Simulation summary

With rev-vdW-DF2, we obtain for MgGeO2 (P4mm, tetragonal) (remark: without LO-TO splitting) a top zone-centre optical mode of 659 1/cm.

With rigid-ion Morse (force field), we obtain for Mg2ZnO3 (I4/mmm, tetragonal) (+1.6% uniaxial strain along [100]) (remark: without LO-TO splitting) a top zone-centre optical mode of 654 1/cm.

Calculations on AsF5 (I4/m, tetragonal) (at 1 GPa) with PBE+D3(BJ) (remark: without LO-TO splitting) yield a top zone-centre optical mode of 736 1/cm.

Calculations on a nanosheet of GaSbSe2Te with DFT-PBEsol (remark: without LO-TO splitting) yield a top zone-centre optical mode of 218 1/cm.

With PET-OMat-S (machine-learned potential), we obtain for RuSi2 (Fm-3m, cubic) (on the lattice of CoSi2) (remark: without LO-TO splitting) a top zone-centre optical mode of 396 1/cm.

With DFT-PBE, we obtain for YSi2NbO8 (I-4m2, tetragonal) (remark: without LO-TO splitting) a top zone-centre optical mode of 1023 1/cm.

Calculations on Na2CoGeO4 (P-3m1, trigonal) with PET-OMat-S (machine-learned potential) (remark: without LO-TO splitting) yield a top zone-centre optical mode of 575 1/cm.

Calculations on alpha-NaVO2 (-1.5% biaxial strain in the (001) plane) with DFT-PBEsol (remark: not the ground state; without LO-TO splitting) yield a top zone-centre optical mode of 563 1/cm.

Calculations on alpha2-Ti3Ga (-1.5% biaxial strain in the (0001) plane) with DFT-r2SCAN (remark: without LO-TO splitting) yield a top zone-centre optical mode of 313 1/cm.

With PET-OMAD-S (machine-learned potential), we obtain for Hg3S2Se (P3m1, trigonal) (at 4 GPa) (remark: without LO-TO splitting) a top zone-centre optical mode of 295 1/cm.

With DFT-PBE, we obtain for TiSi (Cmmm, orthorhombic) (+3% biaxial strain in the (001) plane, other dimensions held) (remark: without LO-TO splitting) a top zone-centre optical mode of 322 1/cm.

With DFT-PBEsol, we obtain for β-Ge3N4 (P63/m, hexagonal) (+1.5% biaxial strain in the (0001) plane) (remark: without LO-TO splitting) a top zone-centre optical mode of 865 1/cm. Experimentally, unstrained Ge3N4 (Fd-3m) has a highest zone-centre phonon of 856 cm⁻¹ (powder, Raman spectroscopy).

With PET-OMat-S (machine-learned potential), we obtain for TiVO4 (Pc) (remark: without LO-TO splitting) a top zone-centre optical mode of 756 1/cm.

With PET-OMat-S (machine-learned potential), we obtain for CdBe4Se5 (I-4m2) (remark: without LO-TO splitting) a top zone-centre optical mode of 568 1/cm.

With MACE-MPA-0 (machine-learned potential), we obtain for InGaS3 (R32, rhombohedral) (remark: without LO-TO splitting) a top zone-centre optical mode of 322 1/cm.

Calculations on Al6PAs2Sb3 (P3m1, trigonal) (+2.25% biaxial strain in the (0001) plane) with PET-OMat-S (machine-learned potential) (remark: without LO-TO splitting) yield a top zone-centre optical mode of 414 1/cm.

Calculations on β-SiC (+0.5% biaxial strain in the (001) plane) with GFN1-xTB (tight binding) (remark: without LO-TO splitting) yield a top zone-centre optical mode of 681 1/cm. Measurements on unstrained SiC (3C (zinc blende), F-43m) find a highest zone-centre phonon of 797.5 cm⁻¹ (292 K, FTIR reflectance).

Calculations on HfSn3O8 (Cmmm, orthorhombic) (-1.5% biaxial strain in the (001) plane) with DFT-PBE (remark: without LO-TO splitting) yield a top zone-centre optical mode of 754 1/cm.

Calculations on hexagonal close-packed Ni (+3% biaxial strain in the (0001) plane, other dimensions held) with EAM (force field) (remark: without LO-TO splitting) yield a top zone-centre optical mode of 303 1/cm.

Calculations on CaFCl (F-43m, cubic) with DFT (LDA) (remark: without LO-TO splitting) yield a top zone-centre optical mode of 280 1/cm.

Calculations on B1 LiCl with MACE-MPA-0 (machine-learned potential) (remark: without LO-TO splitting) yield a top zone-centre optical mode of 193 1/cm. When LiCl (Fm-3m) is measured, the highest zone-centre phonon is 201 cm⁻¹ (film, far-infrared transmission).

Calculations on CoAl2 (P-3m1, trigonal) with MACE-MPA-0 (machine-learned potential) (remark: without LO-TO splitting) yield a top zone-centre optical mode of 300 1/cm.

With DFT-PBEsol, we obtain for ordered Cd0.5Hg0.5S0.5Se0.5 (P3m1, trigonal) (remark: without LO-TO splitting) a top zone-centre optical mode of 250 1/cm.

Calculations on BaAlSiH (P3m1, trigonal) (-2.4% biaxial strain in the (0001) plane) with DFT (LDA) (remark: without LO-TO splitting) yield a top zone-centre optical mode of 1256 1/cm.

With DFT-PBE, we obtain for hcp Sc (P63/mmc) (at 3 GPa) (remark: without LO-TO splitting) a top zone-centre optical mode of 253 1/cm. Measurements on Sc (P63/mmc) at ambient pressure find a highest zone-centre phonon of 230.5 cm⁻¹ (inelastic neutron scattering).

Calculations on Sc3AlO6 (Cm) with MACE-MPA-0+D3(BJ) (machine-learned potential) (remark: without LO-TO splitting) yield a top zone-centre optical mode of 712 1/cm.

Calculations on Hf3Zr2N5 (Immm) with PET-OMAD-S (machine-learned potential) (remark: without LO-TO splitting) yield a top zone-centre optical mode of 561 1/cm.

With DFT-PBE, we obtain for MgCdZnSe3 (P3m1, trigonal) (remark: without LO-TO splitting) a top zone-centre optical mode of 312 1/cm.

With SevenNet-0+D3(BJ) (machine-learned potential), we obtain for ordered In0.5Ga0.5Se0.75Te0.25 (P3m1, trigonal) (remark: without LO-TO splitting) a top zone-centre optical mode of 254 1/cm.

With PET-OMAD-S (machine-learned potential), we obtain for ordered Sn0.25Si0.75 (P3m1, trigonal) (+1.6% uniaxial strain along [11-20], other dimensions held) (remark: without LO-TO splitting) a top zone-centre optical mode of 436 1/cm.

With DFT-r2SCAN, we obtain for AgO (P42/mmc, tetragonal) (-0.75% biaxial strain in the (001) plane) (remark: without LO-TO splitting) a top zone-centre optical mode of 472 1/cm.

Calculations on HfO2 (P42/nmc, tetragonal) with SCAN (remark: without LO-TO splitting) yield a top zone-centre optical mode of 687 1/cm. When HfO2 (monoclinic, P21/c) is measured, the highest zone-centre phonon is 774 cm⁻¹ (highest Raman-active mode, Raman spectroscopy).